{"formula": "CsFeO2", "sg": "I-42d, #122", "xc": "r2SCAN meta-GGA", "maximum atomic magnetic moment μ_max [Bohr magnetons]": 3.48, "saturation magnetisation μ_0M_s [T]": 0.00, "energy of the lowest non-ferromagnetic order relative to the ferromagnetic state [meV per magnetic atom]": -487.5, "measured": "CsFeO2 (Pbca): ordered moment = 3.9 μB (for Fe, neutron powder diffraction)"}
{"formula": "Tm2CuO4", "sg": "I4/mmm", "xc": "r2SCAN+U", "remark": "4f moments left out", "maximum atomic magnetic moment μ_max [Bohr magnetons]": 0.57, "saturation magnetisation μ_0M_s [T]": 0.00, "energy of the lowest non-ferromagnetic order relative to the ferromagnetic state [meV per magnetic atom]": -175}
{"formula": "BaGdO", "sg": "P4/nmm, #129", "xc": "r2SCAN meta-GGA", "remark": "the magnetic order is undecided", "maximum atomic magnetic moment μ_max [Bohr magnetons]": 6.89, "saturation magnetisation μ_0M_s [T]": 0.04, "magnitude of the spin polarization at the Fermi level [%]": 55, "energy of the lowest non-ferromagnetic order relative to the ferromagnetic state [meV per magnetic atom]": -7.4}
{"formula": "TaNb2Se5", "sg": "P21/m, #11", "xc": "r2SCAN+rVV10", "remark": "the magnetic order is undecided", "maximum atomic magnetic moment μ_max [Bohr magnetons]": 1.06, "saturation magnetisation μ_0M_s [T]": 0.00, "magnitude of the spin polarization at the Fermi level [%]": 0.00, "energy of the lowest non-ferromagnetic order relative to the ferromagnetic state [meV per magnetic atom]": -2}